Within HSE06@PBE, the aluminum oxide Al2O3 (space group No. 160) is found to have a calculated band gap of 6.07 eV. In the lab, Al2O3 (hR10, R-3c) shows a band gap of 8.7 eV (ceramic, >99% purity).

The (10-10) surface plane of aluminum sulfide Al2S3 (space group No. 167) (5.2 Å slab) was studied in HSE06, where its calculated band gap equals 3.97 eV. Experimentally, bulk Al2S3 (wurtzite) has a band gap of 4.1 eV (298 K).

Within HSE06@PBE, the tin oxide SnO2 (space group No. 154) is found to have a calculated band gap of 3.40 eV. Experiment gives SnO2 (P42/mnm) a band gap of 3.59 eV.

The (110) surface plane of niobium arsenide NbAs2 (space group No. 12) (9.3 Å slab) was studied in MS2, where its calculated band gap equals 0.00 eV. Experiment gives bulk NbAs2 (C2/m) a band gap of 0 eV (a metal, no gap).

The (110) surface plane of B3 MgO (8.2 Å slab) was studied in AM05, where its calculated band gap equals 2.80 eV. Experimentally, bulk MgO (rocksalt, Fm-3m) has a band gap of 7.67 eV (direct).

An isolated sheet of ordered Mg0.5Cd0.5Cl2 (space group No. 12) (2L) was studied in HSE06, where its calculated band gap equals 5.53 eV.

The (10-10) surface plane of scandium aluminum nitride Sc2AlN3 (space group No. 164) (8.1 Å slab) was studied in PW91, where its calculated band gap equals 0.78 eV.

GaAlAsSb (space group P3m1) was studied in PBE, where its calculated band gap equals 0.15 eV.

The (100) surface plane of barium strontium ruthenium oxide BaSrRuO4 (space group No. 107) (7.8 Å slab) was studied in PW91, where its calculated band gap equals 0.00 eV.

Within LDA, Al2GaP2As (space group No. 156) is found to have a calculated band gap of 1.32 eV.

The (10-11) surface of Sc2O3 (space group R-3c) (8.9 Å film) was studied in PBE, where its calculated band gap equals 3.54 eV. In experiments on bulk Sc2O3 (cubic, Ia-3), the band gap is 6.0 eV.

Within HSE06@PBE, Ga6AlInP6As2 (space group No. 1) is found to have a calculated band gap of 2.07 eV.